Computed values

Compound & Symmetry & System & measured & Functional & Remark & Result \\
\hline
In2TeSe & R3m, #160 & sheet, 2-layer stack & - & r²SCAN+D3(BJ) & doubtful & ionization potential 5.83 eV \\
α-GeSe & Pnma & sheet, 3 layers & GeSe (Pnma): electron affinity 4.27 eV (ionisation energy less the band gap) & rev-vdW-DF2 & - & electron affinity (EA) 3.83 eV \\
TaMoS3Se & P3m1, #156 & - & - & optB88-vdW & - & N(E) within ~0.4 eV of EF 0.385 states/eV per atom \\
Ba2LaTaO6 & C2/m, #12 & neutral La antisite on the Ba site, 30-atom host supercell, chemical potentials taken from the elemental phases & - & DFT-PBEsol & - & formation energy 0.57 eV \\